Computed values

HfAl [P4/mmm, no. 123]; r2SCAN with the RPA's correction; mean energy of a vacancy set including the random-phase approximation correction 1.85 eV
SrHf15O31 [P1, no. 1]; r²SCAN; shear modulus G 87 GPa; elastic modulus 227 GPa
HfSiAs [P4/nmm, no. 129], (001) slab, slab: large; the study of adsorption in BEEF-vdW (on RPBE's structures); Bayesian error estimate σ for the adsorption energy of hydrogen (BEEF-vdW) 0.08 eV
Y9RhTe8 [R-3]; r2SCAN+rVV10; compression modulus 57 GPa
MnBrCl [Pmmn, no. 59], (001) slab; r2SCAN+rVV10; E_vac − E_VBM 7.2 eV
YAsS [Cmce, no. 64]; r2SCAN+rVV10; V/N 21 Å³/atom
Sc2Zr5O13 [R3]; r²SCAN; calculated electronic band gap 4.3 eV
YBiSc2(BO3)4 [P-1, no. 2]; HSE; calculated band-gap energy (incl. SOC) 4.36 eV
Sr7Sn23Sb2O32 [P1, no. 1], (010) slab; r²SCAN; surface formation energy 0.3 J/m²
Zr5CN4 [P63/mmc, no. 194]; r²SCAN; compression modulus 252 GPa
kotoite-type cadmium orthoborate; r²SCAN; V/N 12 Å³/atom; vs observed: volume 11.70 Å³/atom (290 K, diffraction)
BaCu2Ga [R-3m, no. 166]; GGA-PBEsol; shear modulus G 23 GPa; elastic modulus 61 GPa